Computed values

AgSe in C2/c, (010) surface, 4.1 Å film; LDA; workfunction: 5.45 eV
WMoC in P3m1, (11-20) surface, 6.1 Å film; PBEsol; workfunction: 4.30 eV
Al1 O3 Ti1 in R3c, no. 161, (11-20) surface plane, d<sub>slab</sub> = 9.8 Å; LDA; workfunction: 3.95 eV
Ge1 Si1 Ti1 in C2/c, no. 15, (001) surface plane, d<sub>slab</sub> = 4.4 Å; PBEsol; workfunction: 3.97 eV
Al2 Ca1 Ge2 in P-3m1, no. 164, (11-20) surface plane, d<sub>slab</sub> = 6.3 Å; PBE; workfunction: 4.05 eV
C2 Nb1 Ti1 in P4/mmm, no. 123, (110) surface plane, d<sub>slab</sub> = 11.0 Å; PBE; workfunction: 3.83 eV
Ge3Si2C in Imm2, (100) surface, 5.4 Å film; PBEsol; workfunction: 4.90 eV
Nb1 P1 Se1 in Immm, no. 71, (100) surface plane, d<sub>slab</sub> = 3.4 Å; r²SCAN; workfunction: 4.29 eV
Ru2 Sc1 Ta1 in Fm-3m, no. 225, (110) surface plane, d<sub>slab</sub> = 4.4 Å; PBEsol; workfunction: 4.15 eV
Ti<sub>3</sub>Al (trititanium aluminide) in P6<sub>3</sub>/mmc, no. 194, (0001) surface plane, d<sub>slab</sub> = 6.9 Å; PBE; workfunction: 4.30 eV
WTe2 in Pmn21, sheet, 2 layers; LDA; workfunction: 4.62 eV [measured: WTe2 (Pmn21): work function = 4.9 eV ((001) face, laser ARPES)]
Mo1 Se4 W1, P<sub>Se</sub> defect (next to 2 Mo and 1 W) in a sheet, 1 out of 24; PBE (remark: doubtful); workfunction: 5.34 eV